{"formula": "Ag6CaCl8", "sg": "P-3", "xc": "HSE06", "computed band-gap energy [eV]": 3.2}
{"formula": "PtPdSi", "sg": "P-62m", "xc": "HSE06", "computed band-gap energy [eV]": 0.0}
{"formula": "C5H10N2O2", "sg": "P2_1/c", "xc": "HSE06", "computed band-gap energy [eV]": 5.8}
{"formula": "PdCa2K3O6", "sg": "C2/m", "xc": "r2SCAN", "computed band-gap energy [eV]": 0.0}
{"formula": "C12H32Cl2MgN4O6", "sg": "P-1", "xc": "HSE06", "computed band-gap energy [eV]": 5.9}
{"formula": "Ni2BiTbO6", "sg": "R3", "xc": "HSE06", "remark": "4f levels left out", "computed band-gap energy [eV]": 2.2}
{"formula": "Li2Fe2Cl7", "sg": "C2/m", "xc": "r²SCAN+U+rVV10", "computed band-gap energy [eV]": 0.8}
{"formula": "NH4B6PO10(OH)4·H2O", "sg": "P-1", "xc": "HSE06", "computed band-gap energy [eV]": 7.9}
{"formula": "Yb2Ba3O5Cl2", "sg": "I4/mmm", "xc": "r2SCAN", "computed band-gap energy [eV]": 0.8}
{"formula": "MnFr2S2", "sg": "Ibam", "xc": "HSE06", "computed band-gap energy [eV]": 2.9}
{"formula": "Ta2MoCo9", "sg": "P4/mmm", "xc": "r2SCAN", "computed band-gap energy [eV]": 0.0}
{"formula": "YGdAs2", "sg": "R-3m", "xc": "HSE06", "computed band-gap energy [eV]": 0.0}
{"formula": "MgIrTaO6", "sg": "P42nm", "xc": "r2SCAN", "computed band-gap energy [eV]": 0.4}
{"formula": "Ca5Bi2As2", "sg": "Cmce", "xc": "HSE06", "computed band-gap energy [eV]": 0.0}
{"formula": "chalcopyrite SnMgP2", "xc": "GW (G₀W₀@r²SCAN)", "computed band-gap energy [eV]": 2.3}
{"formula": "IrUGe2", "sg": "Immm", "xc": "r2SCAN", "computed band-gap energy [eV]": 0.0}
{"formula": "C12H9NO3", "sg": "P-1", "xc": "HSE06", "computed band-gap energy [eV]": 2.5}
{"formula": "Y3Pd4P4", "sg": "Immm", "xc": "r2SCAN", "computed band-gap energy [eV]": 0.0}
{"formula": "AlAu4AgSc2", "sg": "R-3m", "xc": "r2SCAN", "computed band-gap energy [eV]": 0.0}
{"formula": "Re3Se4Cl", "sg": "P-1", "xc": "HSE06", "computed band-gap energy [eV]": 1.7, "expt.": "band gap 1.58 eV (scanning tunnelling spectroscopy)"}
{"formula": "EuAsO2Cl", "sg": "P2_1/m", "xc": "HSE06", "computed band-gap energy [eV]": 2.4}
{"formula": "Ta3SnS6", "sg": "P6_3/mcm", "xc": "HSE06", "computed band-gap energy [eV]": 0.0}
{"formula": "Li3TbBi2S6", "sg": "C2/m", "xc": "r2SCAN", "remark": "4f levels left out", "computed band-gap energy [eV]": 2.3}
{"formula": "CeNa2O3", "sg": "C2/m", "xc": "HSE06", "computed band-gap energy [eV]": 4.3}